First-principles data

crystal & space group & system & method & result & measured \\
\hline
Sn2P2S6 & Pc & on the r2SCAN structure & evGW0 & theoretical band gap 3.38 eV & - \\
rocksalt BaO & Fm-3m & - & B3LYP & mean atomic volume 21.9 Å^3/atom & - \\
Gd$_2$CuO$_4$ & I4/mmm & - & revPBE+D3 & formation enthalpy -2.60 eV atom⁻¹ & - \\
L21 Ni$_2$HfAl & - & - & vdW-DF3-opt2 & formation enthalpy -0.65 eV atom⁻¹ & formation enthalpy = -232.8 kJ/mol (high-temperature direct synthesis calorimetry) \\
ZrGeO$_4$ & I4$_1$/a & - & HSE06+D3 & lattice parameter a 4.837 Å; unit cell dimension c 10.462 Å & a = 4.871, c = 10.57 Å (scheelite) \\
jalpaite Ag$_3$CuS$_2$ & - & - & PBE+D3 & formation enthalpy -0.04 eV atom⁻¹ & - \\
In(OH)$_3$ & R-3 & - & MS2 & lattice parameter a 11.368 Å; unit cell dimension c 6.892 Å & - \\
rhombohedral Bi & - & - & PBEsol, Reuss's bound, as under hydrostatic pressure & bulk modulus K 38 GPa & bulk modulus = 31.5 GPa (I) \\
CaCu5-type LaNi$_5$ & - & - & r2SCAN+rVV10 & formation enthalpy -0.23 eV atom⁻¹ & formation enthalpy = -157.8 kJ/mol (298 K, direct reaction calorimetry) \\
fluorite ZrO$_2$ & - & - & vdW-DF2 & formation enthalpy -3.71 eV atom⁻¹ & ZrO2 (P21/c): formation enthalpy = -1101 kJ/mol, or -3.802 eV per atom (at 298.15 K) \\
RbAuCl$_4$ & C2/c & - & vdW-DF3-opt2 & mean atomic volume 28.1 Å^3/atom & volume = 29.33 Å³/atom (diffraction) \\
Li2MoO3(TeO3) & P21/c & - & PBE+D3 & theoretical band gap 2.92 eV & - \\